Calculated properties

PET-MAD-S 1.6 (machine-learned potential) gives orthorhombic BeMg$_2$ZnSeTe$_3$ (Amm2) an E$_{form}$ of -0.85 eV per atom. HSE predicts that cubic platinum ditelluride (Fd-3m) has a theoretical energy band gap of 0.32 eV. Measurements on PtTe2 (1T monolayer, P-3m1) find a band gap of 0.51 eV (monolayer, film, scanning tunneling spectroscopy). r²SCAN gives monoclinic NbNiPt (C2/c) an E$_{form}$ of -0.50 eV per atom. r2SCAN+rVV10 gives hexagonal NiIn (P6$_3$/mmc) a density of states within about 0.4 eV of the Fermi energy of 0.539 states/eV per atom. HSE gives rhombohedral indium(III) antimonide (R-3m) a theoretical energy band gap of 0.00 eV. Experiment gives InSb (ZnS type, F-43m) a band gap of 0.17 eV (298 K). HSE predicts that In4AsSb3 (R3m) (on the lattice of In4PSb3) has a density of states within about 0.2 eV of the Fermi energy of 0.023 states/eV per atom. PBEsol+D3 predicts that stishovite (SiO2) (P42/mnm) (-3% uniaxial strain along [100], other dimensions held) has a theoretical energy band gap of 5.99 eV. In experiments on unstrained SiO2 (P42/mnm), the optical gap is 8.75 eV (single crystal, 290 K, optical absorption threshold). LDA gives tetragonal Mn$_3$Fe$_2$ (P4/mmm) a density of states within about 0.2 eV of the Fermi energy of 1.337 states/eV per atom, a spin polarisation in the vicinity of the Fermi level of 53.49 % and a maximum local spin moment of 1.668 μ_B. HSE gives tetragonal BaCaSr$_4$In$_2$O$_2$ (I4/mmm) a bulk modulus of 40 GPa. r²SCAN gives BaSr3O4 (Cmmm) an atomic volume of 18.3 Å3/atom. r2SCAN+rVV10 predicts that rhombohedral GeBi$_2$Te$_4$ (R3m) has a min. optical phonon freq. at Γ (imag. as negative) of 32.47 cm^-1. GGA-PBEsol gives MgZrNi2 (Fm-3m) (+2.25% shear strain between [001] and [110]) a density of states within about 0.2 eV of the Fermi energy of 0.709 states/eV per atom, an avg. Fermi velocity v$_F$ of 4.533 10⁵ m/s, an E$_{strained}$ − E$_{unstrained}$ of 1.695 meV/atom and a σ$_{shear}$ of 1.574 GPa. LDA gives cubic krypton (Pm-3n) (under 1.5 GPa) an atomic volume of 34.4 Å3/atom. SOGGA gives rhombohedral Na$_2$ScO$_6$Br (R-3) a C13 of 77.70 GPa, a C33 of 211.6 GPa, a C44 of 69.82 GPa, a ν (Hill average) of 0.263, a longitudinal wave speed c$_L$ in a polycrystal of 7.488 km/s and a v$_t$ (polycrystal) of 4.245 km/s. HISS+SOC gives monoclinic niobium diarsenide (C2/m) ((100) in-plane biaxial strain of -1.5%) an E$_{strained}$ − E$_{unstrained}$ of 7.368 meV/atom and a mean in-plane stress σ$_∥$ (positive = tensile) of -4.683 GPa. PET-OMat-S (machine-learned potential) predicts that tetragonal CaCuGaAl$_2$ (I4mm) has a C44 of 49.77 GPa, a ν (Hill average) of 0.255, a longitudinal wave speed c$_L$ in a polycrystal of 5.510 km/s, a v$_t$ (polycrystal) of 3.159 km/s and a Debye characteristic temperature from elastic data of 393.0 K. MACE-MPA-0 (machine-learned potential) predicts that Ti2NbFe2Pd (I4/mmm) has a bulk modulus of 159 GPa. PBEsol+D3(BJ) predicts that orthorhombic CuGe$_2$Bi$_3$ (Imm2) has a density of states within about 0.2 eV of the Fermi energy of 0.224 states/eV per atom. r²SCAN predicts that CuAu-I-type PtMn (+1.6% uniaxial deformation along [001]) has an E$_{strained}$ − E$_{unstrained}$ of 1.553 meV/atom and a uniaxial stress (tension positive) of 2.221 GPa. PET-MAD-S 1.6 (machine-learned potential) gives tetragonal AuInSn (P4$_2$/mmc) a C44 of 8.58 GPa, a ν (Hill average) of 0.422, a longitudinal wave speed c$_L$ in a polycrystal of 2.835 km/s, a v$_t$ (polycrystal) of 1.044 km/s and a Debye characteristic temperature from elastic data of 121.3 K. PET-OMAD-S (machine-learned potential) predicts that tetragonal Al$_2$GeTe (I-42d) (remark: without LO-TO splitting) has a highest optical phonon frequency at Γ of 383 cm^-1. GGA-PBEsol gives trigonal La$_2$Pd$_3$NiAl$_2$ (P3m1) an atomic volume of 19.6 Å3/atom. GGA-PBEsol gives rhombohedral CuInAl$_3$GaO$_8$ (R3m) ((0001) in-plane biaxial strain of -1.5%) an atomic volume of 10.0 Å3/atom. GGA-PBEsol predicts that monoclinic GeSi$_3$C$_3$Sn (Pm) has an atomic volume of 13.9 Å3/atom.